{"compound": "GeNb3C3Sn", "space_group": "Amm2", "method": "hybrid DFT (HSE06)", "computed E_gap [eV]": 0.0}
{"compound": "In3Al3P2Sb4", "space_group": "P3m1, no. 156", "method": "DFT-PBEsol", "ΔEf [eV/atom]": -0.1}
{"compound": "CdTe", "lab value": "volume 34.01 Å³/atom (diffraction)", "method": "bond-order (force field)", "mean atomic volume [Å³ per atom]": 34}
{"compound": "HfZr3O8", "space_group": "P1", "method": "DFT-PBEsol", "relative permittivity εr (electronic contribution, averaged over directions)": 5.220, "long-wavelength refractive index n∞ averaged over polarisation directions": 2.285}
{"compound": "GdYO2F2", "space_group": "C2/m, no. 12", "method": "DFT (r2SCAN)", "remark": "doubtful", "orientationally averaged effective hole mass (harmonic average) [m_e]": 3.381}
{"compound": "CaBi2HfO6", "space_group": "R3, no. 146", "system": "-1.2% biaxial strain in the (0001) plane", "method": "DFT-PBEsol", "lowest Γ-point phonon frequency excluding acoustic modes (imaginary reported as negative) [cm⁻¹]": 78.70}
{"compound": "TiNiCuZn", "space_group": "F-43m, no. 216", "method": "DFT-PBEsol", "lowest Γ-point phonon frequency excluding acoustic modes (imaginary reported as negative) [cm⁻¹]": 138.0, "λep": 0.624, "electron mean free path λ (300 K) [nm]": 2.050}
{"compound": "SnHgSeTe", "space_group": "P63mc, no. 186", "method": "r2SCAN+rVV10", "ρ [g/cm3]": 6.636, "mean nearest-neighbour distance [Å]": 2.751, "cell parameter a [Å]": 4.256, "unit-cell edge length c [Å]": 16.77, "mean distance between the mercury site and the 3 closest atoms [Å]": 2.613}